Computed values

1. Sr₂Ca₂Sb₂S [No. 139]: HSE06 calculated min. direct gap 1.706 eV
2. PbSnS₂ [No. 38], +1% isotropic strain within the (001) plane: HSE06 calculated min. direct gap 1.343 eV
3. MgZnGeSiAs₄ [No. 82], +2.4% strain applied along the [110] axis: PBEsol calculated min. direct gap 0.730 eV
4. GeSi₄C₅ [No. 156]: HSE12 calculated min. direct gap 4.321 eV
5. C12H16Cl4N2O6Pt [P-1], at 2 GPa: HSE06+D3(BJ) calculated min. direct gap 2.720 eV
6. NaLi₂AcP₂ [No. 164]: HSE06 calculated min. direct gap 1.867 eV, reciprocal of the direction-averaged inverse hole effective mass 0.436 mₑ
7. CsScO₂ [No. 166]: r²SCAN0 calculated min. direct gap 5.171 eV
8. C₂ZnN₂Se₂ [No. 12], at 0.5 gigapascals: DSH calculated min. direct gap 4.095 eV
9. InAl2BN4 [P2/m]: r²SCAN0 calculated min. direct gap 3.718 eV
10. Bi₃NbO₇ [No. 20]: TM calculated min. direct gap 2.142 eV
11. Cd₂HfTiO₆ [No. 146], ε = +3% along [0001], all other strain components zero: HSE06 calculated min. direct gap 4.503 eV, strain-induced change in total energy 6.375 meV atom⁻¹, tension-positive uniaxial stress 5.796 GPa
12. SiH₃Cl (silyl chloride) [No. 36]: HSE12 calculated min. direct gap 7.352 eV
13. AgGa₄AlSe₈ [No. 111]: HSE03 calculated min. direct gap 1.525 eV, reciprocal of the direction-averaged inverse hole effective mass 0.848 mₑ
14. KRbCd₂Ir₂Cl₁₂ [No. 5], -1% strain applied along the [100] axis: r²SCANh calculated min. direct gap 3.467 eV
15. InAl₅P₂As₄ [No. 156], -1.5% isotropic strain within the (0001) plane: HLE17 calculated min. direct gap 1.509 eV
16. CuReO4 [I41cd]: PBE0 calculated min. direct gap 3.751 eV, Hill shear modulus 10.51 GPa, VRH-averaged elastic modulus E 28.62 GPa, stiffness matrix element C11 48.74 GPa, stiffness matrix element C12 18.17 GPa, stiffness matrix element C13 32.84 GPa
17. SnSeO₅ [No. 15]: PBEsol calculated min. direct gap 1.829 eV
18. InGaSTe [R3m]: HSE06+D3(BJ) calculated min. direct gap 1.359 eV
19. ZrO₂ (zirconium(IV) oxide) [No. 29], biaxially strained by +3% in the (010) plane, cell otherwise fixed: r2SCAN calculated min. direct gap 4.530 eV; vs experiment: unstrained ZrO2 (monoclinic, P21/c): smallest direct gap 5.3 eV (electron energy loss spectroscopy)
20. IBrCl₂ [No. 2]: HISS+SOC calculated min. direct gap 2.961 eV, reciprocal of the direction-averaged inverse hole effective mass 2.187 mₑ
21. LiBa₂CuSb₂ [No. 187]: PBE0-1/3 calculated min. direct gap 2.132 eV
22. Ge₂STe [No. 38]: HSE06 calculated min. direct gap 0.693 eV
23. Pb₄MgS₃Se₂ [No. 107], +1.5% [100]/[001] shear strain: HSE06 (remark: doubtful: the cells may differ in a second way, such as a distortion that only some of them made, so their differences needn't come from the stated change) calculated min. direct gap 1.169 eV, strain-induced change in total energy -1.214 meV atom⁻¹, shear stress σ_s 0.006 GPa
24. In₃Sb₂As [No. 119]: r²SCANh calculated min. direct gap 0.241 eV
25. BaSi₂ (barium silicide) [No. 212], +2.4% isotropic strain within the (001) plane: GW (G0W0@r²SCAN) (remark: doubtful) calculated min. direct gap 0.327 eV; vs experiment: BaSi2 (Pnma): smallest direct gap 1.39 eV (film, 500 nm, 295 K, direct absorption edge from photocurrent spectrum)
26. AuCl3 [P21/c], +1% biaxial strain in the (001) plane, other dimensions held: rev-vdW-DF2 calculated min. direct gap 1.142 eV
27. HfClI₃ [No. 186]: LDA calculated min. direct gap 3.050 eV
28. Cd₄SnSe₅ [No. 82]: HSE06 calculated min. direct gap 2.109 eV
29. AgCd₂GaSe₄ [No. 8], -1% isotropic strain within the (010) plane: HSE06 calculated min. direct gap 0.701 eV; vs experiment: unstrained AgCd2GaSe4 (Pmn21): band gap 1.7 eV (293 K, optical absorption edge)
30. LiKSO₄ [No. 82], cell parameters taken from LiAgSO₄: HSE06 calculated min. direct gap 7.743 eV
31. BeCdZnSe₃ [No. 44], -3.6% strain applied along the [010] axis: HSE06 calculated min. direct gap 2.250 eV, strain-induced change in total energy 8.014 meV atom⁻¹, tension-positive uniaxial stress -3.083 GPa
32. GaAl₂As₃ [No. 156]: r²SCAN0 calculated min. direct gap 2.855 eV